Calculated properties

formula	symmetry	system	theory	result	measured
Br	Pm3̄n, No. 223	-	r²SCAN+D3	site magnetic moment (max.) 0.25 μB; spontaneous magnetization 0.12 T; absolute DOS spin polarization at EF 75 %; magnetic energy difference ΔE = E_other − EFM (lowest-energy other order) 9 meV per magnetic atom	-
K₉Y₄Sb₇	R3m, No. 160	-	DFT (r2SCAN)	crystallographic density Dx 2.99 g cm⁻³; formation energy with respect to competing phases 216 meV/atom; atomization energy per atom 2.78 eV per atom	-
L12 Ni₃Si	-	-	DFT (r2SCAN)	magnetization M 0.0 μB/atom	-
RbBF₄	I4₁/amd, No. 141	-	r²SCAN0	average volume per atom 15 Å3/atom	RbBF4 (Pnma): volume = 15.61 Å³/atom (diffraction)
K5V10O4F17	Cmm2	-	r²SCAN+U	formation energy -2.8 eV per atom	-
ErMoO4	P4/nmm	-	DFT (r2SCAN)	average volume per atom 13 Å3/atom	-
MnCrO₄	I4̄, No. 82	-	r²SCAN+U	theoretical minimum vertical gap between the valence and conduction bands 2.28 eV	-
Y2SnBr2	P-3m1	no spin	DFT (r2SCAN)	formation energy -1.5 eV per atom	-